Calculated properties

1. BaFeNiAs2 in P4/nmm, no. 129: DFT-r2SCAN cell volume per atom 20.9 Å³ per atom
2. CuAlS2 (copper aluminium disulphide) in Pna21, no. 33: DFT-r2SCAN cell volume per atom 18.4 Å³ per atom; vs experiment: CuAlS2 (I-42d): volume 18.38 Å³/atom (diffraction)
3. Sr2YTaO6 in P21/c: DFT-PBEsol cell volume per atom 13.9 Å³ per atom; vs experiment: volume 14.04 Å³/atom (293 K, diffraction)
4. Mn3F8 in P-1, no. 2: DFT-PBE cell volume per atom 14.1 Å³ per atom
5. TlAuS2 in P4/mbm, no. 127: HSEsol cell volume per atom 24.3 Å³ per atom
6. Eu2SiN3H in Immm, no. 71: DFT-r2SCAN cell volume per atom 11.5 Å³ per atom
7. YScNiSi2 in C2/m, no. 12: DFT-r2SCAN cell volume per atom 17.5 Å³ per atom
8. Na3AgS2 in Ibam: r2SCANh cell volume per atom 23.0 Å³ per atom; vs experiment: volume 23.06 Å³/atom (diffraction)
9. Na2NiPdF6 in P21/c: r2SCAN+U cell volume per atom 11.9 Å³ per atom
10. CrMoO3F3 in R3: r2SCAN+U cell volume per atom 12.8 Å³ per atom
11. FeScF6 in R-3: r2SCAN+U cell volume per atom 14.0 Å³ per atom
12. rock-salt indium monoantimonide in Fm-3m, no. 225: DFT-r2SCAN cell volume per atom 28.2 Å³ per atom; vs experiment: InSb (F-43m): volume 34.12 Å³/atom (diffraction)
13. AgBiS2 (silver bismuth sulphide) in P-3m1, no. 164: r2SCAN+D4 cell volume per atom 22.4 Å³ per atom
14. Rb2LuInBr6 in P1: r2SCAN+rVV10 cell volume per atom 35.6 Å³ per atom
15. Ti7Al in P-6m2, no. 187: DFT-r2SCAN cell volume per atom 17.0 Å³ per atom
16. Mn4AgAu in P4/mmm: DFT-r2SCAN cell volume per atom 15.7 Å³ per atom
17. TiBeB in Cmcm: DFT-PBE cell volume per atom 11.1 Å³ per atom
18. Zr8CuCd in P4/mmm: r2SCAN+rVV10 cell volume per atom 21.4 Å³ per atom
19. LaBiOS2 in P4/nmm, no. 129: DFT-PBE cell volume per atom 23.4 Å³ per atom
20. TlCo3O6 in C2/m, no. 12: r2SCAN+U cell volume per atom 11.1 Å³ per atom
21. NiSiF6 in R-3: DFT-PBE cell volume per atom 11.6 Å³ per atom
22. KZn2As2 in I4/mmm: r2SCAN+rVV10 cell volume per atom 22.6 Å³ per atom
23. HfNb3C2Te4 in P-3m1, no. 164: DFT-PBE cell volume per atom 21.5 Å³ per atom
24. NaSbSe2 in Cc, no. 9: r2SCAN+rVV10 cell volume per atom 27.2 Å³ per atom
25. Cs5CoCl4F4 in Cmmm, no. 65: DFT-r2SCAN cell volume per atom 29.6 Å³ per atom
26. CuAuI2 in Ibam, no. 72: r2SCAN+rVV10 cell volume per atom 30.4 Å³ per atom
27. VReBr3Cl3 in P3, no. 143: r2SCAN+U cell volume per atom 27.5 Å³ per atom
28. CrTcCl6 in R3: r2SCAN+U cell volume per atom 24.2 Å³ per atom
29. Ce3O5F2 in R-3m, no spin: DFT-r2SCAN cell volume per atom 12.9 Å³ per atom
30. Sr2CrTcO6 in Cmc21, no. 36: r2SCAN+U cell volume per atom 12.5 Å³ per atom
31. CsKFe2O4 in I-4: DFT-r2SCAN cell volume per atom 17.1 Å³ per atom
32. Ho2O3 (holmium sesquioxide) in R-3c, no. 167: optB86b-vdW cell volume per atom 14.3 Å³ per atom; vs experiment: Ho2O3 (Ia-3): volume 14.80 Å³/atom (diffraction)